r2SCANh run on PbTi3O7 in #11 finished: theoretical least direct gap = 3.53 eV, theoretical band gap with spin-orbit coupling = 3.18 eV, density = 5.79 g/cm³, energy above competing phases = -8 meV/atom; vs lab value: density = 5790 kg/m³, or 5.79 g/cm³ (monoclinic)
r2SCAN0 run on Ba3Mo2O7 in I4/mmm finished: theoretical least direct gap = 2.64 eV, density = 6.73 g/cm³, energy above competing phases = -23 meV/atom
DFT-HSE06 run on zinc-blende germanium carbide in #216 finished: theoretical least direct gap = 4.54 eV
DFT-HSE06 run on Ca4CrN4 in #62 finished: theoretical least direct gap = 2.43 eV
DFT-HSE06 run on MgRh2S4 in #227 finished: theoretical least direct gap = 2.24 eV, theoretical band gap with spin-orbit coupling = 2.17 eV
DFT-HSE06 run on Bi3ScO6 in #148 finished: theoretical least direct gap = 3.62 eV
r2SCAN+rVV10 run on chalcopyrite silver gallium sulfide in #122 finished: theoretical least direct gap = 1.57 eV; vs lab value: band gap = 2.64 eV (optical absorption edge)
DFT-HSE06 run on KOsO3 in #221 finished: theoretical least direct gap = 2.20 eV
r2SCANh run on Pb3TiO5 in #4 finished: theoretical least direct gap = 3.86 eV, theoretical band gap with spin-orbit coupling = 3.44 eV, density = 7.68 g/cm³, energy above competing phases = 33 meV/atom
DFT-HSE06 run on CaAg2SnS4 in #111 finished: theoretical least direct gap = 1.85 eV
DFT-HSE06 run on SrFeIrO6 in #149 finished: theoretical least direct gap = 1.36 eV
DFT-HSE06 run on Al4TiO8 in #12 finished: theoretical least direct gap = 4.21 eV